Calculated properties

| Compound | Space group | System | Theory | Remark | Result | expt. |
|---|---|---|---|---|---|---|
| Na2TcO4 | Fd-3m | - | r²SCAN | - | crystallographic density D<sub>x</sub> 3.73 g/cm3; E<sub>hull</sub> (compound itself excluded from the hull) -4 meV/atom; cohesive energy (E<sub>coh</sub>) 4.61 eV/atom; total DOS at the Fermi energy 0.39 per eV per atom | - |
| Li<sub>3</sub>Sc<sub>4</sub>Pt<sub>4</sub>Si<sub>4</sub> (lithium scandium platinum silicide) | P-43m | - | r²SCAN | - | E<sub>form</sub> -1.0 eV/atom | - |
| Eu2PH2 | P-3m1 | - | r²SCAN+U | - | energy of the trivalent state relative to the divalent state -0.09 eV per ion; volume reduction of the trivalent state relative to the divalent state 15.0 % | - |
| CsAgCl<sub>2</sub> (cesium silver chloride) | Fddd | - | PBE | - | net spin moment 0.0 μ_B/atom | - |
| SnAs<sub>2</sub>O<sub>7</sub> | C2 | - | a fit to the RPA's screening (on r²SCAN's bands) | - | range-separation parameter of the model dielectric function 1.38 Å⁻¹ | - |
| Tm2ZnIn | Fm-3m | - | r²SCAN | 4f moments left out | net spin moment 0.0 μ_B/atom | - |
| Cs2FeO4 | Pnma | - | r²SCAN+U | - | crystallographic density D<sub>x</sub> 4.36 g/cm3; E<sub>hull</sub> (compound itself excluded from the hull) 40 meV/atom | - |
| Mn<sub>3</sub>GaN (manganese gallium nitride) | P4/mmm | - | r²SCAN | - | net spin moment 0.0 μ_B/atom | - |
| MgAlCrO<sub>4</sub> (magnesium aluminum chromium oxide) | P4<sub>1</sub>22 | - | r²SCAN+U | - | net spin moment 0.0 μ_B/atom | - |
| intermetallic WRuSn | F-43m | - | r²SCAN | - | V/N 19 Å^3/atom | - |
| BiKF4 | I41/amd | - | r²SCAN | - | net spin moment 0.0 μ_B/atom | - |
| LuCuSe<sub>2</sub> (lutetium copper selenide) | P3m1 | - | DD-r²SCANH with spin-orbit coupling | - | DD-r2SCANH minimum direct gap minus fundamental gap 0.43 eV | - |
| Li<sub>11</sub>Ni<sub>2</sub>N<sub>5</sub> (lithium nickel nitride) | Cm | - | r²SCAN | - | crystallographic density D<sub>x</sub> 2.08 g/cm3; E<sub>hull</sub> (compound itself excluded from the hull) 23 meV/atom; cohesive energy (E<sub>coh</sub>) 3.21 eV/atom | - |
| intermetallic Fe<sub>2</sub>ZnAl<sub>5</sub> | Pnnm | - | r²SCAN | - | largest local moment 1.59 μB; μ_0M_s 0.28 T; abs(P(E<sub>F</sub>)) 49 %; E(lowest non-FM order) − E(FM) 6 meV per magnetic atom | - |
| Tl<sub>3</sub>CrCl<sub>5</sub> (thallium chromium chloride) | I4/mcm | - | r²SCAN+U+rVV10 | - | largest local moment 3.33 μB; μ_0M_s 0.00 T; E(lowest non-FM order) − E(FM) -3 meV per magnetic atom | - |
| KLiCrO<sub>4</sub> (potassium lithium chromium oxide) | P6<sub>3</sub> | - | r²SCAN | - | V/N 15 Å^3/atom | KLiCrO4 (Pna21): volume = 15.01 Å³/atom (diffraction) |
| Y2Ir5B4 | Cmmm | - | r²SCAN | - | crystallographic density D<sub>x</sub> 12.78 g/cm3; E<sub>hull</sub> (compound itself excluded from the hull) 229 meV/atom; cohesive energy (E<sub>coh</sub>) 6.84 eV/atom; total DOS at the Fermi energy 0.33 per eV per atom | - |
| Li<sub>4</sub>Ca<sub>3</sub>F<sub>10</sub> (lithium calcium fluoride) | I4/mmm | - | r²SCAN | - | crystallographic density D<sub>x</sub> 2.97 g/cm3; E<sub>hull</sub> (compound itself excluded from the hull) 39 meV/atom; cohesive energy (E<sub>coh</sub>) 4.96 eV/atom | - |
| intermetallic RuPtGa<sub>2</sub> | Fm-3m | - | r²SCAN | - | crystallographic density D<sub>x</sub> 12.93 g/cm3; cohesive energy (E<sub>coh</sub>) 4.89 eV/atom; total DOS at the Fermi energy 0.35 per eV per atom | - |
| Na<sub>2</sub>Fe<sub>5</sub>O<sub>8</sub> (sodium iron oxide) | P-4 | - | HSE06 | - | Heyd–Scuseria–Ernzerhof (HSE06) energy gap E<sub>g</sub> 1.75 eV | - |
| KCrS2 | R-3m | - | r²SCAN+rVV10 | the magnetic order is undecided | largest local moment 2.83 μB; μ_0M_s 0.43 T; E(lowest non-FM order) − E(FM) 0.0 meV per magnetic atom | ordered moment = 3.04 μB (powder, for Cr, neutron diffraction) |
| La<sub>3</sub>CoO<sub>6</sub> (lanthanum cobalt oxide) | Cmc2<sub>1</sub> | double counting: following, kelvin: 600 | PBEsol+DMFT at 600 K with no U on the anions, paramagnetic | - | DMFT gap in the paramagnetic phase 1.1 eV; largest persistent on-site moment along one axis in the paramagnetic DMFT solution 3.5 μB; largest instantaneous local magnetic moment along one axis from DMFT 3.56 μB | - |
| Cs3P11 | Pbcn | - | HSE06 | - | calculated E<sub>g</sub> (direct) 2.67 eV; crystallographic density D<sub>x</sub> 2.55 g/cm3; E<sub>hull</sub> (compound itself excluded from the hull) -22 meV/atom | - |
| V3S | I-42m | - | r²SCAN | - | V/N 12 Å^3/atom | volume = 12.86 Å³/atom (diffraction) |
| V<sub>3</sub>Os<sub>5</sub>Si (vanadium osmium silicide) | R-3 | - | a learned potential, which relaxed it where DFT didn't | - | volume after relaxation with a machine-learning potential only 13.40 Å^3/atom; formation energy after relaxation with a machine-learned potential only -0.257 eV/atom; energy relative to competing phases after MLIP-only relaxation 27 meV/atom | - |
| Ra<sub>4</sub>Cu<sub>3</sub>TeO<sub>12</sub> | C2/m | - | r²SCAN | - | net spin moment 0.0 μ_B/atom | - |
| intermetallic Ta<sub>2</sub>Fe | I4/mcm | treated as non-magnetic | r²SCAN | - | crystallographic density D<sub>x</sub> 14.96 g/cm3; cohesive energy (E<sub>coh</sub>) 6.82 eV/atom; total DOS at the Fermi energy 0.81 per eV per atom | - |
| Na<sub>6</sub>MgSeS<sub>3</sub> | P6<sub>3</sub>mc | - | r²SCAN | - | E<sub>form</sub> -1.3 eV/atom | - |
| intermetallic Hf<sub>2</sub>Ir<sub>5</sub>Pd | P4/mmm | - | r²SCAN | - | net spin moment 0.0 μ_B/atom | - |
| TlP<sub>6</sub>I | C2 | - | r²SCAN+rVV10 | - | crystallographic density D<sub>x</sub> 4.21 g/cm3; cohesive energy (E<sub>coh</sub>) 3.28 eV/atom | - |
| CoMnO<sub>3</sub> (cobalt manganese oxide) | R-3 | double counting: following, kelvin: 600 | PBEsol+DMFT at 600 K | - | proportion of states on the magnetic ions at that gap's poorer edge 18 % | - |
| BaSi<sub>6</sub>ON<sub>8</sub> | Imm2 | - | r²SCAN | - | E<sub>form</sub> -1.5 eV/atom | - |